Simulation summary

rhombohedral Co2FeNi2 [R3m], biaxial ε_∥ = -1.5%, (0001) plane; DFT-HSE06; calculated band gap: 0.00 eV
rhombohedral ordered NaBr0.5I0.5 [R-3m], P2/m atomic arrangement with 50% mixed pairs; WC; calculated band gap: 3.37 eV
monoclinic Bi2S2Sb [C2/m]; DFT-HSE06; calculated band gap: 0.70 eV
rhombohedral S2Sc2Se [R-3m]; DD-r2SCANH; calculated band gap: 2.85 eV
tetragonal BaRb2Se4Si [I-42m]; HSEsol; calculated band gap: 2.87 eV
Cd3Be2STe4 [Cm], +4.5% shear strain between [010] and [100]; DFT-PBEsol; calculated band gap: 1.14 eV
orthorhombic F2TeZr [Pmmn], at the lattice parameters of ThTeF2; DFT-HSE06; calculated band gap: 0.76 eV
rutile tantalum(IV) oxide, +2.25% strain along the [100] axis, no transverse cell relaxation; v2-sregTM; calculated band gap: 0.00 eV [experiment: TaO2 (P42/mnm): band gap = 0.3 eV (film, spectroscopic ellipsometry)]
CdI2-type silicon(IV) sulfide, pressurized to 2 GPa; r2SCAN-L; calculated band gap: 1.63 eV
rhombohedral CrNi3 [R-3m]; DFT-PBEsol; calculated band gap: 0.00 eV
triclinic C20H18N4 [P-1]; DD-RSH-CAM; calculated band gap: 4.01 eV
WMo2VO8 [P2/m]; optB88-vdW+U; calculated band gap: 0.00 eV